DFT results

MACE-MPA-0 (machine-learned potential) predicts that rhombohedral BaTiO3 (space group R3m) has a cell volume per atom of 13.5 A^3/atom. Experimentally, it has a volume of 12.83 Å³/atom (diffraction).

DFT (r2SCAN) gives tetragonal Ti2Ir (space group I4/mmm) a cell volume per atom of 15.2 A^3/atom.

PET-OMat-S (machine-learned potential) predicts that KNa2Sb (space group Fm-3m) has a v_L (polycrystal) of 3.365 km/s, a S-wave velocity of the polycrystalline material of 1.961 km/s and a Debye temperature (elastic) of 209.0 K.

hybrid DFT (HSE06) gives TaNb3Mo3Al (space group R3) a N(E) within ~0.2 eV of E_F of 0.515 states/eV per atom.